Computed values

| crystal | space group | case | method | remark | result | experiment |
|---|---|---|---|---|---|---|
| CdMnZnSe3 | Imm2 | - | DFT-LDA | not the ground state | cell volume per atom 24.6 Å^3/atom | - |
| strontium magnesium platinum oxide (Sr$_{3}$MgPtO$_{6}$) | R$\bar{3}$c, No. 167 | -1.6% uniaxial strain parallel to [1$\bar{1}$00] | DFT (PBE) | - | calculated lowest direct bandgap 2.592 eV | - |
| MoCo$_{3}$GeSi$_{3}$ | R3, No. 146 | at p = 2 GPa | DFT (PBE) | - | cell volume per atom 12.3 Å^3/atom | - |
| gallium arsenide (GaAs) | - | uniaxially strained by +2% along [111], zero transverse strain | bond-order (force field) | without LO-TO splitting | highest Γ-point phonon frequency 299 1/cm | unstrained GaAs (F-43m): highest zone-centre phonon = 267.5 cm⁻¹ (zone-centre TO phonon) |
| strontium aluminum niobium oxide (Sr$_{2}$AlNbO$_{6}$) | P4/mmm, No. 123 | - | DFT (PBE) | doubtful | electron effective mass 0.42 m0 | - |
| intermetallic MnFeCo | I4mm, No. 107 | -1% uniaxial strain parallel to [110] | MEAM (force field) | - | cell volume per atom 11.6 Å^3/atom | - |
| WSSe | P$\bar{3}$m1, No. 164 | - | CHGNet 0.3.0+D3(BJ) (machine-learned potential) | - | lowest ω$_{opt}$(Γ) (< 0 if imaginary) 19.09 1/cm | - |
| strontium hafnium titanium oxide (Sr$_{2}$HfTiO$_{6}$) | Amm2, No. 38 | ε$_{biax}$ = +1.5% in the (001) plane | PET-OMat-S+D3(BJ) (machine-learned potential) | - | cell volume per atom 13.4 Å^3/atom | - |
| CoFe | Cmmm | -3% biaxial strain in the (001) plane, other dimensions held | DFT (PBEsol) | - | net magnetic moment μ 2.09 μ_B/atom | unstrained CoFe (Pm-3m): saturation moment per atom = 2.4 μB (nearly complete atomic order) |
| intermetallic CoRuV$_{4}$ | P4/mmm, No. 123 | - | r2SCAN meta-GGA | - | density of states at the Fermi energy 1.428 states/eV per atom | - |
| zinc chloride (ZnCl$_{2}$) | - | freestanding sheet | DFT (PBEsol) | - | average nearest-neighbor distance 2.445 angstrom; separation of the outermost nuclei along the surface normal 2.722 angstrom; cell length a 3.519 angstrom; mean Zn-site bond distance (CN = 6) 2.445 angstrom | - |
| ZrSi | Fm-3m | on the lattice of ZrAs | SCAN | - | N(E) within ~0.2 eV of E$_{F}$ 0.225 states/eV per atom; average Fermi velocity 4.621 10⁵ m/s | - |